hybrid DFT (HSE06) gives Y2Ag2Ga (Cmmm) (remark: without LO-TO splitting) a highest-frequency Γ mode without LO–TO splitting of 174 cm-1.
hybrid DFT (HSE06) gives monoclinic ordered Ga0.25Al0.75N (No. 12) a theoretical VBM–CBM gap of 4.62 eV. In the lab, Ga0.25Al0.75N (alloy, P63mc) shows a band gap of 5.2 eV (film, doped, 295 K, photoluminescence).
DFT (PBEsol) predicts that tetragonal CaPdAl6 (No. 123) (-2.4% biaxial strain in the (001) plane) has a softest optical mode frequency at q = 0 (negative if unstable) of 102.5 cm-1.
DFT (LDA) gives cubic HfRuCu4 (No. 216) a density of states within about 0.2 eV of the Fermi energy of 0.882 states/eV per atom.